Calculated properties

Formula, Symmetry, Theory, Volume per atom [Å^3/atom], experiment
Nb3P, I-4, DFT-r2SCAN, 16.5, -
Rb7Th2Se8, P-1, r2SCAN+rVV10, 38.0, -
MgZn₄O₅, P3m1, DFT-r2SCAN, 11.8, -
Li2Te, P4/nmm, DFT-r2SCAN, 21.6, Li2Te (Fm-3m): volume 22.93 Å³/atom (diffraction)